{"formula": "Ti₂SbBi", "sg": "R3̄m", "xc": "PBEsol", "volume per atom [Å³ per atom]": 22.0}
{"formula": "AlB₄N₅", "sg": "I4̄", "case": "uniaxial strain ε = -3% along [001]", "xc": "PBEsol", "volume per atom [Å³ per atom]": 6.6}
{"formula": "intermetallic Mo₂Au", "sg": "I4/mmm", "case": "external pressure of 15 GPa", "xc": "mBEEF", "volume per atom [Å³ per atom]": 14.9}
{"formula": "intermetallic SrAu₃Al₂", "sg": "P6/mmm", "xc": "HSE06", "volume per atom [Å³ per atom]": 20.4}
{"formula": "C2H2N6O4", "sg": "P21/c", "case": "at 6 GPa", "experiment": "C2H2N6O4 (P21/c) at ambient pressure: volume = 11.47 Å³/atom (293 K, diffraction)", "xc": "r2SCAN+D4", "volume per atom [Å³ per atom]": 8.9}
{"formula": "TaVSi2As2", "sg": "P4mm", "case": "+3.6% biaxial strain in the (110) plane", "xc": "HSE06", "volume per atom [Å³ per atom]": 15.9}
{"formula": "Pd₃Si (palladium silicide)", "sg": "Pm3̄m", "xc": "PBEsol", "volume per atom [Å³ per atom]": 13.9}
{"formula": "HgZn₅S₅Se", "sg": "P3m1", "xc": "WC", "volume per atom [Å³ per atom]": 20.7}
{"formula": "intermetallic YRuIr", "sg": "Imma", "case": "-2.4% isotropic strain within the (001) plane", "xc": "PET-MAD-S 1.6 (machine-learned potential)", "volume per atom [Å³ per atom]": 17.5}
{"formula": "intermetallic MnCd₂", "sg": "P4/mmm", "xc": "PET-OMat-S (machine-learned potential)", "remark": "not the ground state", "volume per atom [Å³ per atom]": 22.4}
{"formula": "Cs₂NbVS₄ (cesium niobium vanadium sulfide)", "sg": "P6̄m2", "xc": "TM", "volume per atom [Å³ per atom]": 21.5}
{"formula": "Mg₂YAsO₆", "sg": "R3", "case": "ordered R3 structure with 54% unlike-atom pairs", "xc": "PBEsol", "volume per atom [Å³ per atom]": 10.6}
{"formula": "UCo2Ge2", "sg": "I4/mmm", "experiment": "volume = 15.81 Å³/atom (diffraction)", "xc": "LDA", "volume per atom [Å³ per atom]": 14.8}
{"formula": "BaRu₂SiP", "sg": "I4mm", "case": "uniaxial strain ε = -2% along [001]", "xc": "r2SCAN", "volume per atom [Å³ per atom]": 19.9}
{"formula": "intermetallic MnFe₂Al₃", "sg": "Cmmm", "case": "external pressure of 6 GPa", "xc": "MACE-MPA-0 (machine-learned potential)", "volume per atom [Å³ per atom]": 11.7}
{"formula": "BaCdTiSe₄ (barium cadmium titanium selenide)", "sg": "P2₁/m", "case": "+2% isotropic strain within the (100) plane", "xc": "r2SCAN", "volume per atom [Å³ per atom]": 30.1}
{"formula": "Sr2HgAsSb", "sg": "Cmc21", "case": "-0.5% biaxial strain in the (001) plane", "xc": "BEEF-vdW", "volume per atom [Å³ per atom]": 32.5}
{"formula": "intermetallic Mo₂Ag₃Co₃", "sg": "Amm2", "xc": "PBEsol", "volume per atom [Å³ per atom]": 14.0}
{"formula": "In₃Ga₂BSb₆", "sg": "P3m1", "xc": "SG4", "volume per atom [Å³ per atom]": 29.6}
{"formula": "VSi₂C₃", "sg": "Cmc2₁", "case": "ordered Cmc21 structure with 44% unlike-atom pairs", "xc": "r2SCAN", "volume per atom [Å³ per atom]": 10.8}
{"formula": "InGa₂TiP₄ (indium gallium titanium phosphide)", "sg": "P4̄2m", "xc": "PBEsol", "volume per atom [Å³ per atom]": 21.8}
{"formula": "intermetallic Re₃Fe₂Co₃", "sg": "Pm", "xc": "PBEsol", "volume per atom [Å³ per atom]": 12.0}
{"formula": "intermetallic Ni₄Co₂AuIn₃", "sg": "Pm", "case": "+0.75% isotropic strain within the (001) plane", "xc": "PBEsol", "volume per atom [Å³ per atom]": 15.1}
{"formula": "Co2S3", "sg": "R-3c", "xc": "PBEsol", "volume per atom [Å³ per atom]": 13.5}